First-principles data

Q: What does PET-MAD-S 1.6 (machine-learned potential) give for C2 Nb1 Si1 [No. 156] (+2% (0001) biaxial strain)?
A: The energy relative to the unstrained cell is 10.09 meV/atom and the mean in-plane stress, positive in tension is 6.578 GPa.

Q: What does SevenNet-0 (machine-learned potential) give for wurtzite MgO ([1-100], [0001] shear strain component = +3.6%)?
A: The energy relative to the unstrained cell is 2.432 meV/atom and the shear stress is 1.759 GPa.

Task: estimate the PBE result for an isolated sheet of S3 Se1 W2.
Answer: mean in-plane Young's modulus of the sheet 136.9 N/m

Task: estimate the vdW-DF2 result for As2 Co1 Ni1 [No. 164] (uniaxial [11-20] strain of -2.4%).
Answer: lowest optical phonon at the zone centre (negative if imaginary) 77.56 cm⁻¹

Task: estimate the BLYP result for NbW2CN2 [P3m1] (at 4 GPa).
Answer: density of states within about 0.4 eV of the Fermi level 0.514 states/eV per atom

Task: estimate the PBEsol result for NbCo6Ge3Si3 [P6mm].
Answer: formation energy -0.47 eV per atom

Q: What does HSE06@PBE give for BeF2 [Fm-3m]?
A: The theoretical band gap is 8.26 eV.

Experiment gives NaBiS2 (alloy, Fm-3m) a band gap of 1.4 eV (nanostructure, optical absorption).
Task: estimate the HSE06@PBE result for NaBiS2 [R-3m] (-0.8% biaxial strain in the (0001) plane).
Answer: theoretical smallest direct gap 2.296 eV

Measurements on unstrained CuBr (cubic, F-43m) find a band gap of 2.94 eV (300 K, direct).
Task: estimate the HSE06 result for CuBr-IV (under biaxial strain of +2.25% in the (001) plane, other dimensions fixed) (remark: doubtful: a control may not isolate what it is meant to, or may not be quite as described).
Answer: theoretical band gap 2.46 eV

Q: What does PBEsol give for Al1 Ga1 In2 P4 [No. 115] (-1% (001) biaxial strain)?
A: The theoretical smallest direct gap is 1.294 eV.

Task: estimate the SevenNet-0 (machine-learned potential) result for Ba2 Hf1 O6 Pb1 [No. 123].
Answer: shear modulus (Hill average) 73.54 GPa and Young's modulus (Hill average) 183.7 GPa

Task: estimate the PBEsol result for Cr1 Mo1 N5 W3 [No. 156] (+1% strain along [0001], no Poisson relaxation) (remark: doubtful).
Answer: largest spin moment on one atom 0.565 μB

Task: estimate the PBE result for Al2 Ga1 P3 [No. 36] (Cmc21-ordered, unlike-pair fraction 44%).
Answer: energy relative to the Cm order -0.011 meV/atom

Task: estimate the PBE result for an isolated sheet of Cl1 I1 Mn1 (remark: not the ground state).
Answer: largest spin moment on one atom 4.284 μB

Q: What does LDA (VWN) give for Ge1 Mn1 Ni1 V1 [No. 216] (at 16 gigapascals)?
A: The magnetic moment is 0.13 μB per atom.

Q: What does PBE give for O6 Si2 Ti1 [No. 5] (remark: doubtful)?
A: The mean distance from the Ti site to its 4 nearest neighbours is 1.819 Å.

Task: estimate the PET-OMat-S (machine-learned potential) result for Ge2 Si2 W1 Zr1 [No. 38].
Answer: lowest optical phonon at the zone centre (negative if imaginary) 119.1 cm⁻¹

Q: What does PBEsol give for C5 Nb4 Ta1 [No. 38]?
A: The density of states within about 0.2 eV of the Fermi level is 0.820 states/eV per atom.

Task: estimate the SevenNet-l3i5 (machine-learned potential) result for Ga1 N8 Sc5 Y2 [No. 123] (-1% (001) biaxial strain).
Answer: volume 12.1 Å³ per atom

Task: estimate the PBEsol result for Ga1 In2 Sb3 [No. 44].
Answer: longest distance from Sb to its first shell of neighbours 2.812 Å

Task: estimate the PET-OMat-S (machine-learned potential) result for Be3 Ca1 O4 [No. 121].
Answer: shear modulus (Hill average) 41.22 GPa, Young's modulus (Hill average) 112.7 GPa, elastic constant C11 256.0 GPa, elastic constant C12 114.6 GPa, elastic constant C13 130.3 GPa and elastic constant C33 126.9 GPa

Task: estimate the r2SCAN result for orthorhombic SrRuO3 (+2.4% (100) biaxial strain).
Answer: longest distance from Ru to its first shell of neighbours 2.039 Å and strain normal to the (100) plane -2.487 %

Task: estimate the PET-OMat-S (machine-learned potential) result for Al3 Ga2 P1 Sb4 [No. 160] (+1% (0001) biaxial strain).
Answer: energy relative to the unstrained cell 1.890 meV/atom and mean in-plane stress, positive in tension 1.075 GPa

Q: What does PW91 give for Hf1 O6 Sr2 Zr1 [No. 87] (remark: doubtful)?
A: The hole mass (harmonic mean over directions) is 2.422 m_e.